DFT results

Formula & Symmetry & System & Functional & Remark & Maximum atom-resolved spin moment [μ_B] & measured \\
\hline
gadolinium sulfide (Gd$_2$S$_3$) & Pnma & (001)-oriented surface, thickness t = 7.5 Å & PBEsol & - & 6.922 & - \\
NiFe & I41/amd & (001) surface, 12.4 Å film & PBEsol & - & 2.955 & - \\
francium manganese fluoride (FrMnF$_3$) & Pm$\bar{3}$m & - & TASK & - & 4.690 & - \\
molybdenum vanadium telluride (Mo$_3$VTe$_8$) & Pmm2 & - & HSE12 & doubtful & 1.825 & - \\
In$_2$Ga$_3$P$_4$Sb & P1 & neutral vacant indium site (site 1 of 2), cell size N$_{atoms}$ = 30 & r2SCAN+rVV10 & - & 0.469 & - \\
indium chromium sulfide (InCrS$_3$) & Cmc2$_1$ & nanosheet, 1-layer & LDA+U & - & 3.163 & - \\
α-NiMoO$_4$ & - & - & LDA+U & - & 1.757 & ordered moment = 1.62 μB (for Ni, 1.5 K, neutron powder diffraction) \\
potassium sodium iron oxide (K$_2$NaFeO$_3$) & Cmme & - & r²SCAN & - & 3.659 & - \\
manganese gold oxide (MnAuO$_3$) & P2$_1$/m & (100)-oriented surface, thickness t = 13.3 Å & r2SCAN+rVV10 & not the ground state & 3.366 & - \\
rubidium potassium manganese fluoride (RbKMnF$_6$) & F$\bar{4}$3m & (110)-oriented surface, thickness t = 8.8 Å & vdW-DF-C09 & - & 2.598 & - \\
MnCl$_2$Br$_2$ & P$\bar{1}$ & - & r2SCAN+rVV10 & - & 3.169 & - \\
Cs$_2$CO$_3$ & P2$_1$/c & neutral vacant cesium site (12-fold site), cell size N$_{atoms}$ = 24 & PBEsol & - & 0.077 & - \\